DFT results

formula  symmetry  case  functional  remark  result  observed
Hf2VSe6  -  freestanding sheet  WC  -  density of states within about 0.2 eV of the Fermi energy 0.502 states/eV per atom; spin polarisation in the vicinity of the Fermi level 81.61 %; maximum site-projected spin moment 1.141 Bohr magnetons  -
wurtzite gallium(III) phosphide  P63mc  -  LDA  -  mh* (harmonic average over directions) 0.221 m₀  GaP (F-43m): hole mass = 0.5 m_e (mean value)
GeFe2O4  Fd-3m  +1.6% uniaxial strain along [111], other dimensions held  CHGNet 0.3.0 (machine-learned potential)  -  E(ε) − E(0) 1.394 meV per atom; σ_uniaxial (tensile > 0) 2.458 GPa  -
2H-tungsten(IV) selenide  P63/mmc  -3% (0001) biaxial strain  GFN1-xTB (tight binding)  -  E(ε) − E(0) 22.74 meV per atom; average in-plane stress (tensile positive) -6.797 GPa  -
NaMgHBr2  Pmmm  at 1 GPa  PBEsol  -  V/N 20.2 Å³/atom  -
HfSnS4  Cmmm  -  PBE  -  V/N 23.4 Å³/atom  -
CoAuAs2S2  P21  +1.5% (010) biaxial strain  PBE  -  V/N 17.6 Å³/atom  -
CoNi3Ge2Si2  Pm  +0.8% (010) biaxial strain  PET-OMat-S (machine-learned potential)  -  V/N 12.8 Å³/atom  -
MnRhSi  Pnma  -  PBEsol  -  V/N 13.2 Å³/atom  -
Pt2CuTi  P4/mmm  at 16 GPa  LDA  -  calculated Eg 0.00 eV  -
Ba2La2MnO6  I4/mmm  -  r2SCAN  -  maximum site-projected spin moment 3.942 Bohr magnetons  -
CdZnSe2  P3m1  -3% uniaxial strain along [1-100], other dimensions held  PBEsol  -  E(ε) − E(0) 6.436 meV per atom; σ_uniaxial (tensile > 0) -2.520 GPa  -
HfTaCN  P4/mmm  -  PBEsol  -  V/N 11.2 Å³/atom  -
zinc-blende gallium(III) arsenide  -  +1% [111] uniaxial strain  vdW-DF-cx  without LO-TO splitting  ω_max(Γ) 261 1/cm  unstrained GaAs (F-43m): highest zone-centre phonon = 269 cm⁻¹ (far-infrared ellipsometry)
SiMo4Ge7  Pm  +4.5% biaxial strain in the (001) plane  r2SCAN  -  lattice parameter along the a axis 6.604 Å; b lattice parameter 3.595 Å; c-axis length 8.390 Å; crystallographic density Dx 7.672 g/cm3; average nearest-neighbor distance 2.622 Å; minimum distance from Mo to its nearest neighbors 2.544 Å  -
YCu5  P6/mmm  same cell size and shape as YZn5  PBE  -  average nearest-neighbor distance 2.677 Å; mean first-shell distance ⟨R⟩ for the Cu site 2.618 Å  -
Hf2TiNbN4  Pmmm  +2% biaxial strain in the (100) plane  RPBE  -  density of states within about 0.2 eV of the Fermi energy 0.400 states/eV per atom  -
TiS2 (titanium(IV) sulfide)  P-3m1  +2.25% [11-20] uniaxial strain  PBE+D3(BJ)  doubtful  density of states within about 0.2 eV of the Fermi energy 0.166 states/eV per atom  -
gamma-zirconium monohydride  -  at 6 GPa  PET-OMat-S (machine-learned potential)  -  lowest zone-center optical phonon frequency (negative if imaginary) 162.2 1/cm  -
Li2PbNb2O7  I4/mmm  -  MACE-MPA-0 (machine-learned potential)  -  V/N 12.5 Å³/atom  -
PdPt2Si3  P4mm  -  SevenNet-l3i5 (machine-learned potential)  -  lowest zone-center optical phonon frequency (negative if imaginary) 35.75 1/cm  -
KLiNb2O6  R3m  +0.8% biaxial strain in the (0001) plane  PBE  -  E(ε) − E(0) 0.835 meV per atom; average in-plane stress (tensile positive) 0.942 GPa  -
Mn2NiCu  R3m  -  SCAN  doubtful: it includes the strain energy of another functional's geometry  formation energy per atom 0.29 eV per atom  -
GaAlN2  R-3m  -1% biaxial strain in the (0001) plane  PBEsol  -  lowest zone-center optical phonon frequency (negative if imaginary) 201.9 1/cm; average high-frequency dielectric constant 6.215; static refractive index n(0) averaged over directions 2.493; linear birefringence (e-ray index minus o-ray index) 0.034  Al0.5Ga0.5N (alloy, P63mc): electronic permittivity = 4.4 (film, in the basal plane, infrared ellipsometry)